DFT results

When Ag3Sb (Pmmn) is calculated with SCAN (remark: doubtful: it includes the strain energy of another functional's geometry), the heat of formation is 0.03 eV per atom. In experiments on it, the formation enthalpy is 0.841 kJ/mol (extrapolated from 350–500 K, at 298 K, by a solid-state galvanic cell). When ZrHfO4 (P21) is calculated with SevenNet-0 (machine-learned potential), the heat of formation is -3.49 eV per atom. We ran PET-OMAD-S (machine-learned potential) on SnPbSeTe (R3m) (remark: doubtful: it includes the strain energy of another functional's geometry) and found that its heat of formation is -0.38 eV per atom. When PtNi5Si3 (Amm2) is calculated with PBE, the heat of formation is -0.52 eV per atom. When W2MoV3Si3 (I4mm) is calculated with r2SCAN, the heat of formation is -0.20 eV per atom. When KPbCl3 (Pm-3m) is calculated with revPBE+D3(BJ) (remark: doubtful: it includes the strain energy of another functional's geometry), the heat of formation is -1.56 eV per atom. When Mg2CuZnO4 (P4mm) is calculated with SevenNet-l3i5 (machine-learned potential), the heat of formation is -1.77 eV per atom. When PbRu3O8 (C2/m) is calculated with r2SCAN (remark: doubtful: it includes the strain energy of another functional's geometry), the heat of formation is -1.13 eV per atom. We ran r2SCAN on Sn2SeS3 (R-3m) and found that its heat of formation is -0.47 eV per atom. When Pt3Al3BC (Amm2) is calculated with PBE, the heat of formation is 0.18 eV per atom. We ran PBE on FeAs2P2 (C2/c) and found that its heat of formation is -0.13 eV per atom. We ran r2SCAN+D3(BJ) on SbNbS4 (I-4) and found that its heat of formation is -0.55 eV per atom. When In5GaP6 (Pm) is calculated with PBE, the heat of formation is -0.26 eV per atom. When Hg2Ga (P-62m) is calculated with PET-OMat-S (machine-learned potential), the heat of formation is 0.07 eV per atom. We ran RPBE on Li2Be2CSe (P4mm) (remark: doubtful: it includes the strain energy of another functional's geometry) and found that its heat of formation is -0.26 eV per atom. We ran PET-OMat-S (machine-learned potential) on MgPb3 (P-6m2) and found that its heat of formation is 0.01 eV per atom.